DFT results

NaTaO3 [Pnma], at 3 GPa by HISS => calculated minimum direct energy gap 4.678 eV [lab value: NaTaO3 (perovskite, Pnma) at ambient pressure: band gap 4.0 eV (approximate)]
Zn$_{5}$S$_{3}$Se$_{2}$ [R3m, no. 160] by r2SCANh => calculated minimum direct energy gap 2.645 eV
PbPtO4 [I41md, no. 109], at the lattice parameters of SnPtO4 by HSE06 => calculated minimum direct energy gap 2.483 eV
Na$_{2}$PbSiSe$_{4}$ [I$\bar{4}$2m, no. 121] by HSE06 => calculated minimum direct energy gap 2.315 eV, median optical transition energy E$_{med}$ 5.637 eV
AlB3N2As2 [Pmm2] by LDA (remark: doubtful: the gap is so narrow that the bands may be crossed or inverted) => calculated minimum direct energy gap 0.239 eV
In5Ga3Te4Se4 [P3m1] by LDA (remark: doubtful: the gap is so narrow that the bands may be crossed or inverted) => calculated minimum direct energy gap 0.127 eV
naphthalene [P2$_{1}$/c, no. 14], under 1 GPa pressure by PBEsol+D3 => calculated minimum direct energy gap 3.060 eV [lab value: C10H8 (P21/c) at ambient pressure: band gap 5.0 eV (lower end of the quoted range of measured gaps)]
COTe [R3m, no. 160], uniaxially strained by -1% along [11$\bar{2}$0] by rVV10 => calculated minimum direct energy gap 2.690 eV
Sr$_{2}$FeCuO$_{4}$ [C2/m, no. 12], under 3 GPa pressure by HSE06 => calculated minimum direct energy gap 2.616 eV, largest atomic spin magnetic moment 2.643 μ_B
K$_{2}$PbSnGeS$_{4}$ [Cm, no. 8] by HSE06 => calculated minimum direct energy gap 1.549 eV, median optical transition energy E$_{med}$ 4.673 eV
CsBiCl$_{6}$ [R$\bar{3}$m, no. 166], at the lattice parameters of CsSbCl$_{6}$ by HSE06 => calculated minimum direct energy gap 1.947 eV
krypton [P6$_{3}$/mmc, no. 194], uniaxially strained by +2% along [1$\bar{1}$00] by TASK => calculated minimum direct energy gap 11.43 eV [lab value: unstrained Kr (solid, Fm-3m): band gap 11.7 eV (20 K, optical absorption)]
Ga$_{4}$Al$_{3}$P$_{2}$As$_{5}$ [Imm2, no. 44], under 4 GPa pressure by r2SCAN+rVV10 => calculated minimum direct energy gap 1.587 eV
SrNb$_{2}$Se$_{6}$ [P$\bar{3}$1m, no. 162] by rSCAN => calculated minimum direct energy gap 0.900 eV
lanthanum fluoride [P6$_{3}$/mmc, no. 194], uniaxially strained by +1% along [0001] by GGA-PBEsol => calculated minimum direct energy gap 6.261 eV [lab value: unstrained LaF3 (P-3c1): optical gap 10.1 eV (295 K, synchrotron VUV absorption edge)]
HRhS$_{2}$ [Pmn2$_{1}$, no. 31] by rev-vdW-DF2 => calculated minimum direct energy gap 0.453 eV